| crystal | symmetry | theory | volume [Å³/atom] | lab value |
|---|---|---|---|---|
| Cr3Si | Pm-3n | BLYP | 12 | volume 11.81 Å³/atom (diffraction) |